Simulation summary

Formula & Space group & Case & Method & Remark & net magnetization [μB/atom] & measured \\
\hline
CdMnSSe & R3m & - & AM05 & - & 0.00 & - \\
TaWCrN$_3$ & P3m1 & - & DFT-HSE06 & - & 0.35 & - \\
FeCoPtNi & Pmm2 & [010] axis strained by +1.6%, remaining dimensions unchanged & DFT-PBE & - & 1.38 & unstrained FeCoPtNi (alloy, Fm-3m): saturation moment per atom = 1.452 μB (50 K, isothermal magnetization) \\
HfMoS$_4$ & - & 2D form & DFT-r2SCAN & doubtful & 0.31 & - \\
MnTi$_2$SnO$_6$ & R3 & -1% equibiaxial strain in (0001) & DFT-PBE & - & 0.50 & - \\
VPBr & - & 2D form & DFT-PBEsol & - & 0.11 & - \\
HfVS4 & - & sheet, +1.6% uniaxial strain in its plane, at right angles to a shortest lattice vector, other dimensions held & DFT-PBE & - & 0.17 & - \\
PdNi$_9$Al$_2$ & P4/mmm & -3% equibiaxial strain in (001) & rSCAN & doubtful & 0.32 & - \\